Simulation summary

| Formula | Symmetry | Method | Mean atomic volume [Å³/atom] | expt. |
|---|---|---|---|---|
| hexagonal Mo4Ga2C3 | P-6m2 | r²SCAN | 12 | - |
| tetragonal lithium aluminum ditelluride | P-4m2 | r2SCAN+rVV10 | 29 | - |
| orthorhombic niobia | Pmmn | HSE | 14 | Nb2O5 (C2/c): volume = 11.91 Å³/atom (diffraction) |
| tetragonal K17Mg9CdOF35 | I4mm | r2SCAN+rVV10 | 14 | - |
| orthorhombic NaScSnO4 | Pmc21 | r²SCAN | 12 | - |
| tetragonal AlTi4N4 | I4/m | r²SCAN | 10 | - |
| tetragonal LiZn2InO4 | I4/mmm | r²SCAN | 10 | - |
| Ba12MoZnSn3P11 | P1 | r2SCAN+rVV10 | 31 | - |
| tetragonal YAl3S6 | P4/ncc | r²SCAN | 23 | - |
| orthorhombic BaVO3Br | Pnma | r²SCAN | 18 | - |
| triclinic Bi4Nb10WTcO36 | P-1 | r2SCANh | 13 | - |
| rhombohedral MgAuScO3 | R-3m | r²SCAN | 13 | - |
| rhombohedral RbHf3N4 | R3m | GGA-PBEsol | 14 | - |
| Mn6VSi11O30 | P-1 | r2SCAN+U | 10 | - |
| tetragonal palladium monoselenide | P42/m | r²SCAN | 20 | PdSe (P42/mbc): volume = 19.50 Å³/atom (153 K, diffraction) |
| tetragonal MgPt3 | I4/mmm | r2SCAN+rVV10 | 15 | MgPt3 (P4/mmm): volume = 14.00 Å³/atom (diffraction) |